1. Na2ClBr (R-3m): PBE (remark: without LO-TO splitting) highest optical phonon frequency at Γ 196 cm^-1
2. HfGeO4 (Cmmm): PBE (remark: doubtful) Voigt-Reuss-Hill Poisson ratio ν_VRH 0.274, longitudinal sound velocity vl (polycrystalline) 6.767 km/s
3. palladium platinum germanide (Pd5PtGe3) (Amm2), +3% equibiaxial strain in (001): PBEsol electronic DOS in a window of about ±0.2 eV centered on the Fermi energy 0.239 states/eV per atom, strain energy 12.11 meV per atom, average in-plane stress (tensile positive) 4.137 GPa
4. CsGeFI2 (P4/mmm): PBEsol average electron effective mass 0.11 m_e
5. hafnium vanadium selenide (HfVSe4) (C2/m): PBE (remark: doubtful: it includes the strain energy of another functional's geometry) formation enthalpy -1.00 eV/atom
6. Sn3GeSi2N8 (Pm), -2% strain applied along the [001] axis: PBE cell volume per atom 13.7 Å³ per atom
7. thiogallate-type CdAl2S4, pressure: 4 GPa: HSE06@PBE calculated minimum direct energy gap 4.213 eV [lab value: CdAl2S4 (tetragonal, I-4) at ambient pressure: band gap = 4.2 eV (approximate)]
8. Cd3BeSe3Te (P3m1): HSE06 calculated minimum direct energy gap 1.831 eV
9. NaVPO5 (C2/c), spins alternating (001) planes: r2SCAN mass density 3.542 g/cm³, average distance from each atom to its closest neighbor 1.695 angstrom
10. indium gallium oxide (InGaO3) (P63/mmc): LDA calculated electronic band gap 1.73 eV [lab value: InGaO3 (β-Ga2O3 type, C2/m): band gap = 3.3 eV (approximate)]
11. Cs6OCl4 (R-3c), +2% strain applied along the [0001] axis: HSE06@PBE calculated minimum direct energy gap 3.714 eV
12. Si2Bi2O (I4/mmm): PBE cell volume per atom 30.7 Å³ per atom
13. beta-Y2Si2O7, +1.5% strain applied along the [010] axis: r2SCAN+D3(BJ) calculated minimum direct energy gap 5.413 eV
14. zinc blende ZnO, -3% equibiaxial strain in (110): PBEsol strain energy 14.07 meV per atom, average in-plane stress (tensile positive) -6.023 GPa
15. Ga2PSb (P3m1), on the lattice of In2PSb: LDA (remark: without LO-TO splitting) highest optical phonon frequency at Γ 269 cm^-1
16. indium antimonide (InSb), +2% strain applied along the [001] axis: PBE cell volume per atom 36.3 Å³ per atom [lab value: unstrained InSb (F-43m): volume = 33.98 Å³/atom (diffraction)]
17. ScAl3N4 (Pm-3m), +2% uniaxial strain along [110]: PBEsol (remark: without LO-TO splitting) highest optical phonon frequency at Γ 717 cm^-1
18. hafnium zirconium titanium nitride (HfZrTiN3) (I4mm): PBEsol cell volume per atom 10.9 Å³ per atom
19. Ni4Si3Ge (Pm), +2% strain applied along the [100] axis: PBE longest center-to-vertex distance in the Si coordination polyhedron 2.749 angstrom, mean transverse strain ε_trans -0.669 %
20. intermetallic MnPtNi2 (Pmm2), -1% equibiaxial strain in (001): PBEsol longest center-to-vertex distance in the Mn coordination polyhedron 2.673 angstrom, (001) out-of-plane strain 0.849 %
21. In8WSSe6 (P3m1): rVV10 cell volume per atom 29.4 Å³ per atom
22. TiTaNbN3 (P3m1): PET-OMat-S (machine-learned potential) cell volume per atom 10.5 Å³ per atom
23. CsSnClI2 (Pmmm), -0.5% strain applied along the [010] axis: HSE06 calculated minimum direct energy gap 2.448 eV
24. In6PAs4Sb (R3): MACE-MPA-0 (machine-learned potential) lowest zone-center optical phonon frequency (negative if imaginary) 45.06 cm^-1
25. B2 CoFe (Pm-3m): PBE total magnetic moment per atom 2.22 μ_B/atom [lab value: saturation moment per atom = 2.5 μB (ordered CsCl type, 298 K, atomically ordered, approximate value)]
26. palladium germanide (Pd2Ge) (P63/mmc): LAK electronic DOS in a window of about ±0.2 eV centered on the Fermi energy 0.465 states/eV per atom
27. CsRbSnCl6 (F-43m): SevenNet-0 (machine-learned potential) cell volume per atom 33.4 Å³ per atom
28. intermetallic HfZr3 (P-6m2): PBEsol electronic DOS in a window of about ±0.2 eV centered on the Fermi energy 0.977 states/eV per atom, mean carrier speed at the Fermi energy 3.068 10⁵ m/s
29. klockmannite CuSe (P63/mmc): r2SCAN+D3(BJ) cell volume per atom 19.5 Å³ per atom [lab value: volume = 19.31 Å³/atom (diffraction)]
30. zirconium platinum germanide (ZrPtGe2) (Pmc21): PET-OMat-S (machine-learned potential) G_Hill 35.77 GPa, Hill-averaged Young's modulus 97.50 GPa, Voigt-Reuss-Hill Poisson ratio ν_VRH 0.363, longitudinal sound velocity vl (polycrystalline) 4.124 km/s, vt (polycrystal) 1.914 km/s, θD from the mean sound velocity 243.3 K
31. magnesium zinc oxide (Mg3ZnO4) (Cmmm), +2.4% biaxial strain in (001), no Poisson relaxation: PBE lowest zone-center optical phonon frequency (negative if imaginary) 126.6 cm^-1, relative permittivity εr (electronic contribution, averaged over directions) 3.781
32. CsCl-type AgZn, +1% equibiaxial strain in (001): PET-OMAD-S (machine-learned potential) cell volume per atom 15.1 Å³ per atom [lab value: unstrained AgZn (Pm-3m): volume = 15.72 Å³/atom (diffraction)]